Calculated properties

| Crystal | Symmetry | System | Theory | Remark | Result | lab value |
|---|---|---|---|---|---|---|
| MgO6Zn5 | Cm, No. 8 | -2% uniaxial strain along [100] | rigid-ion Morse (force field) | - | E_strained − E_unstrained 1.368 meV/atom; uniaxial stress (tension positive) -1.810 GPa | - |
| ordered In0.5Ga1.5O3 | R3, No. 146 | -1.2% uniaxial strain along [0001] | GGA-PBE | - | E_strained − E_unstrained 1.118 meV/atom; uniaxial stress (tension positive) -2.735 GPa | - |
| hexagonal tungsten monocarbide | - | - | r²SCAN | - | density of electronic states g(E) within roughly 0.2 eV on either side of the Fermi level 0.148 states/eV per atom | - |
| Fe3NiB4 | Pm | +2.4% biaxial strain in the (010) plane | optB88-vdW | - | magnetic moment per atom 0.33 μB per atom | - |
| FHfN | P-1, No. 2 | - | GGA-PBE | - | average volume per atom 13.8 Å³ per atom | - |
| ordered Zn0.5Hg0.5Te | P-4m2, No. 115 | - | r2SCAN+D3(BJ)-ATM | - | average volume per atom 31.4 Å³ per atom | - |
| AgAlSSe | Cc, No. 9 | - | LDA | - | directional harmonic mean hole mass ⟨1/mh*⟩⁻¹ 0.444 m₀ | - |
| SrCaZrTiO6 | I-4 | - | r²SCAN | - | average volume per atom 12.5 Å³ per atom | - |
| Cr3Mn4O12Sr | Im-3, No. 204 | - | r²SCAN | - | magnetic moment per atom 1.20 μB per atom | - |
| titanium(III) oxide chloride | Pmmn, No. 59 | +3% biaxial strain in the (001) plane | r2SCAN+D3(BJ) | doubtful | minimum first-shell coordination distance d_min of Ti 2.024 Å | - |
| rutile-type silicon(IV) oxide | - | -3% uniaxial strain along [100] | PET-OMat-S (machine-learned potential) | - | E_strained − E_unstrained 7.285 meV/atom; uniaxial stress (tension positive) -10.18 GPa | - |
| ordered Rb4Sn0.5Ge0.5S4 | F-43m, No. 216 | - | HSE06@PBE | - | calculated band gap 3.16 eV | - |
| CoPd2PtSi4 | Pm, No. 6 | +3% uniaxial strain along [010] | GGA-PBEsol | - | lattice parameter a 5.380 Å; b-axis lattice constant 3.522 Å; c lattice constant 5.866 Å; mass density 8.655 g/cm3; mean distance to the closest neighbouring atom 2.354 Å; minimum first-shell coordination distance d_min of Si 2.310 Å | - |
| S4Se2Sn3 | Cm, No. 8 | -1.5% biaxial strain in the (001) plane | PET-OMAD-S+D3(BJ) (machine-learned potential) | - | E_strained − E_unstrained 4.154 meV/atom; ⟨σ∥⟩ (tension positive) -2.114 GPa | - |
| omega-phase titanium | - | - | GFN1-xTB (tight binding) | - | Hill shear modulus 41.65 GPa; E_VRH 114.0 GPa; single-crystal elastic constant C11 239.4 GPa; single-crystal elastic constant C12 132.6 GPa; single-crystal elastic constant C13 80.05 GPa; single-crystal elastic constant C33 244.4 GPa | shear modulus = 60 GPa (polycrystal, resonant ultrasound), Young's modulus = 152 GPa (polycrystal, resonant ultrasound), C11 = 178.9 GPa (300 K, measured polycrystal stiffness), C12 = 90.2 GPa (300 K, measured polycrystal stiffness), C13 = 60.8 GPa (300 K, measured polycrystal stiffness), C33 = 228.4 GPa (300 K, measured polycrystal stiffness) |
| CoRuSi2V2 | R-3m, No. 166 | -1.5% biaxial strain in the (0001) plane, other dimensions held | GGA-PBE | - | density of electronic states g(E) within roughly 0.2 eV on either side of the Fermi level 0.912 states/eV per atom | - |
| Cs2Tl3VO4 | Ibam | - | PBE+U | - | largest on-site spin moment 0.000 μB | - |
| gold | - | at 16 GPa | MACE-MPA-0 (machine-learned potential) | - | average volume per atom 16.6 Å³ per atom | Au (Fm-3m) at ambient pressure: volume = 16.88 Å³/atom (293 K, diffraction) |
| lanthanum(III) fluoride | P-3m1, No. 164 | at 12 GPa | LAK | - | calculated band gap 7.67 eV | LaF3 (P-3c1) at ambient pressure: band gap = 10.0 eV (approximate value) |
| Ba2InO6Re | Fm-3m, No. 225 | - | GGA-PBE | - | density of electronic states g(E) within roughly 0.2 eV on either side of the Fermi level 0.415 states/eV per atom; electron spin polarization in an energy window around EF 99.99 % | - |
| GaLi2 | Cmcm, No. 63 | +1.5% biaxial strain in the (010) plane, other dimensions held | GGA-PBEsol | - | density of electronic states g(E) within roughly 0.2 eV on either side of the Fermi level 0.246 states/eV per atom; E_strained − E_unstrained 1.694 meV/atom; ⟨σ∥⟩ (tension positive) 1.171 GPa | - |
| ordered Sn0.5Ge0.25Si0.25O2 | Cmmm, No. 65 | -0.5% biaxial strain in the (010) plane | GGA-PBEsol | without LO-TO splitting | highest phonon wavenumber at q = 0 (without LO–TO splitting) 812 cm-1 | - |
| CdO4SnZn | Pmma, No. 51 | - | vdW-DF-cx | - | ΔHf -1.55 eV atom⁻¹ | - |
| As2O6Sr | P-31m, No. 162 | - | GGA-PBE | doubtful | directional harmonic mean hole mass ⟨1/mh*⟩⁻¹ 3.440 m₀ | - |
| FePdSc | Imma, No. 74 | on the lattice of ScRuPd | GGA-PBE | - | magnetic moment per atom 0.71 μB per atom | - |
| In3P2Sb | I-4m2, No. 119 | -1.5% biaxial strain in the (110) plane, other dimensions held | LDA | doubtful: it includes the strain energy of another functional's geometry | E_strained − E_unstrained -16.43 meV/atom | - |
| Ta2Nb5C7 | C2/m | C2/m order with 48% unlike pairs | GGA-PBE | - | ΔHf -0.64 eV atom⁻¹ | - |
| Al2C3Ta5 | R-3m, No. 166 | - | BLYP | - | density of electronic states g(E) within roughly 0.2 eV on either side of the Fermi level 0.211 states/eV per atom | - |
| B2CoCr2Mn | Cm, No. 8 | - | GGA-PBE | doubtful: it includes the strain energy of another functional's geometry | ΔHf -0.33 eV atom⁻¹ | - |
| ordered Hf0.5Ti0.5Ge0.5Si1.5 | C2, No. 5 | +3% shear strain between [001] and [010] | LDA | - | density of electronic states g(E) within roughly 0.2 eV on either side of the Fermi level 0.337 states/eV per atom; E_strained − E_unstrained 3.238 meV/atom; σ_shear 2.334 GPa | - |
| FeGe2LaPt | I-4m2, No. 119 | - | MACE-MPA-0 (machine-learned potential) | - | average volume per atom 18.8 Å³ per atom | - |
| Zr2CAl MAX phase | P63/mmc | on the lattice of Zr2CSn | r²SCAN | - | density of electronic states g(E) within roughly 0.2 eV on either side of the Fermi level 0.301 states/eV per atom | - |